{"formula": "Mo2SSe2Te", "sg": "P3m1", "case": "under uniaxial strain of -0.75% in the [0001] direction", "xc": "MACE-MPA-0+D3(BJ) (machine-learned potential)", "volume [Å³ per atom]": 20}
{"formula": "pentaniobium trisilicide", "sg": "P6_3/mcm", "case": "under biaxial strain of -1% in the (11-20) plane", "xc": "DFT-PBEsol", "volume [Å³ per atom]": 16, "measured": "unstrained Nb5Si3 (I4/mcm): volume 16.03 Å³/atom (diffraction)"}
{"formula": "HgSe2", "sg": "Pa-3", "xc": "DFT (LDA)", "volume [Å³ per atom]": 24}
{"formula": "RuVO4", "sg": "Cmmm", "case": "under biaxial strain of +0.5% in the (001) plane", "xc": "SevenNet-0 (machine-learned potential)", "remark": "doubtful: it relaxed to a cell whose proportions differ from the given one's by over 8%", "volume [Å³ per atom]": 11}
{"formula": "FeB-type titanium monosilicide", "xc": "DFT (r2SCAN)", "volume [Å³ per atom]": 15}
{"formula": "InGa2P3", "sg": "P6_3mc", "xc": "SevenNet-l3i5+D3(BJ) (machine-learned potential)", "volume [Å³ per atom]": 22}
{"formula": "Ge2Si3C5", "sg": "P3m1", "case": "+3% biaxial strain in the (0001) plane", "xc": "GFN1-xTB (tight binding)", "volume [Å³ per atom]": 12}
{"formula": "MgCd2ZnO4", "sg": "Cm", "case": "under uniaxial strain of -2.25% in the [100] direction", "xc": "MACE-MPA-0 (machine-learned potential)", "volume [Å³ per atom]": 14}
{"formula": "trizinc diphosphide", "sg": "Pn-3m", "case": "at 4 GPa", "xc": "DFT-PBE", "volume [Å³ per atom]": 18, "measured": "Zn3P2 (P42/nmc) at ambient pressure: volume 18.59 Å³/atom (diffraction)"}
{"formula": "Cd5ZnSSe5", "sg": "Pm", "xc": "DFT-PBE", "volume [Å³ per atom]": 28}
{"formula": "ordered Si0.5Ge0.5O2", "sg": "Cmmm", "xc": "PBE+U", "volume [Å³ per atom]": 9}
{"formula": "PSN", "sg": "P4/mmm", "xc": "DFT-PBE", "volume [Å³ per atom]": 14}
{"formula": "Sn2Pb2SSe3", "sg": "Pm", "case": "at 2 GPa", "xc": "rev-vdW-DF2", "volume [Å³ per atom]": 26}
{"formula": "InAgO", "sg": "P-42m", "xc": "SevenNet-l3i5 (machine-learned potential)", "volume [Å³ per atom]": 21}
{"formula": "B2 CoAl", "sg": "Pm-3m", "xc": "DFT-PBE", "volume [Å³ per atom]": 12}
{"formula": "Ag2In", "sg": "R-3m", "xc": "PET-OMAD-S (machine-learned potential)", "volume [Å³ per atom]": 19}
{"formula": "GaSbTe3", "sg": "R3m", "xc": "PBE+D3(BJ)", "volume [Å³ per atom]": 29}
{"formula": "hexagonal ScMnO3", "xc": "PBE+U", "volume [Å³ per atom]": 11}
{"formula": "BeZnSe2", "sg": "P3m1", "xc": "PW91", "volume [Å³ per atom]": 20}
{"formula": "wurtzite Si0.5Ge0.5", "sg": "P6_3mc", "case": "under uniaxial strain of +1% in the [1-100] direction", "xc": "DFT (LDA)", "volume [Å³ per atom]": 21}
{"formula": "Ac2ZnGe", "sg": "Fm-3m", "xc": "DFT-PBEsol", "volume [Å³ per atom]": 28}
{"formula": "WTaGe2Si2", "sg": "P4/mmm", "xc": "DFT-PBEsol", "volume [Å³ per atom]": 15}
{"formula": "LiCu4BiO4", "sg": "C2", "case": "under biaxial strain of -1.5% in the (001) plane", "xc": "DFT-PBEsol", "volume [Å³ per atom]": 13}
{"formula": "HfTa2NbC4", "sg": "Cmmm", "case": "+1.5% uniaxial strain along [100]", "xc": "DFT-PBE", "volume [Å³ per atom]": 12}
{"formula": "MoRu2Ni2Al4", "sg": "P3m1", "xc": "DFT-PBEsol", "volume [Å³ per atom]": 15}
{"formula": "Zn2SnSiO6", "sg": "R3", "xc": "DFT (r2SCAN)", "volume [Å³ per atom]": 10}
{"formula": "Be3CuO4", "sg": "Amm2", "xc": "MACE-MPA-0 (machine-learned potential)", "volume [Å³ per atom]": 8}
{"formula": "ordered Ge0.5Sn0.5O2", "sg": "P6_3mc", "xc": "MACE-MPA-0 (machine-learned potential)", "volume [Å³ per atom]": 26}
{"formula": "orthorhombic PtSi", "sg": "Pnma", "case": "-1.5% biaxial strain in the (010) plane", "xc": "MACE-MPA-0 (machine-learned potential)", "volume [Å³ per atom]": 15, "measured": "unstrained PtSi (Pnma): volume 14.95 Å³/atom (diffraction)"}
{"formula": "SnSi2O6", "sg": "C222", "case": "under biaxial strain of -1.5% in the (100) plane", "xc": "MACE-MPA-0 (machine-learned potential)", "volume [Å³ per atom]": 16}
{"formula": "rock-salt lanthanum monoselenide", "xc": "DFT (r2SCAN)", "volume [Å³ per atom]": 28, "measured": "volume 27.65 Å³/atom (diffraction)"}
{"formula": "In2NP", "sg": "R-3m", "xc": "DFT (LDA)", "volume [Å³ per atom]": 16}